an optimally tuned hybrid (PBE-based, with a spin-orbit correction) run on AuScO2 (P6_3/mmc, No. 194) finished: calculated energy difference ΔE_g between the smallest direct and fundamental band gaps using the optimally tuned (OT) hybrid = 0.00 eV
r2SCAN, averaged at 300 K, over all directions run on gallium monoselenide (P-6m2, No. 187) finished: avg. m_h* = 0.34 m_e [expt.: hole mass 1.1 m_e (epsilon (AB stacking), in the basal plane, 85 K, ARPES)]